Sc3Au2Sn3 (P-62m, No. 189)
functional: MS2
remark: doubtful: it includes the strain energy of another functional's geometry
enthalpy of formation: -0.75 eV/atom

SrAlGaS4 (I222, No. 23)
functional: HSE06
V/N: 23.8 A^3/atom

V3MoS5Se3 (P3m1, No. 156), lattice fixed to that of W3MoS5Se3
functional: PBEsol+SOC
total magnetic moment per atom: 0.20 μB per atom

GdSH (P63/mmc, No. 194)
functional: rev-vdW-DF2+U
directional harmonic mean hole mass ⟨1/mh*⟩⁻¹: 0.184 m_e
largest on-site spin moment: 6.857 μB

face-centered cubic Au, (111) in-plane biaxial strain of +3%, no out-of-plane cell relaxation
functional: LDA
bulk resistivity × MFP, basal plane: 8.637 10⁻¹⁶ Ω m²
ρλ along the c-axis: 8.531 10⁻¹⁶ Ω m²
energy relative to the unstrained structure: 32.00 meV atom⁻¹
half-trace of the in-plane stress tensor (compression negative): 9.684 GPa

γ-CuI
functional: B3LYP
calculated bandgap energy: 2.96 eV
expt.: band gap 2.95 eV

CdHgZn2Te4 (P3m1)
functional: r²SCAN
mass per unit volume: 6.207 g/cm³
mean nearest-neighbour distance: 2.718 Å
lattice constant a: 4.462 Å
unit-cell parameter c: 14.80 Å
mean bond length between the Te site and its 4 nearest neighbours: 2.750 Å

Y6Ge3Se2S (C2/m, No. 12)
functional: r²SCAN
minimum optical phonon frequency ω_min at the Γ point (imaginary modes negative): 105.3 cm^-1

HfCuZn6 (P4/mmm, No. 123)
functional: PBEsol
D(E) averaged from about 0.2 eV below to about 0.2 eV above EF: 0.278 states/eV per atom
Voigt–Reuss–Hill shear modulus: 48.34 GPa
Young's modulus (Voigt–Reuss–Hill average): 127.1 GPa
single-crystal elastic constant C11: 198.2 GPa
single-crystal elastic constant C12: 52.47 GPa
single-crystal elastic constant C13: 94.95 GPa

CaVPt2Sn (I-4m2)
functional: HSE06
V/N: 19.8 A^3/atom

Li2LaInO4 (I-42m, No. 121)
functional: MACE-MPA-0 (machine-learned potential)
minimum optical phonon frequency ω_min at the Γ point (imaginary modes negative): 140.0 cm^-1

Ga2Ge2O7 (C2/m, No. 12)
functional: SevenNet-l3i5 (machine-learned potential)
enthalpy of formation: -1.67 eV/atom

Nb3Pb (Cmcm, No. 63)
functional: PET-OMat-S (machine-learned potential)
minimum optical phonon frequency ω_min at the Γ point (imaginary modes negative): -79.43 cm^-1

PdNi2Al (P4/mmm, No. 123), 5 GPa
functional: PBEsol
total magnetic moment per atom: 0.15 μB per atom

Ta5VC6 (P-3m1, No. 164)
functional: PBEsol
remark: without LO-TO splitting
maximum zone-center phonon frequency (no LO-TO splitting): 697 cm^-1

RbNaLi2Se2 (P4mm), on the lattice of RbNaLi2S2
functional: r2SCAN+D3(BJ)
calculated bandgap energy: 2.75 eV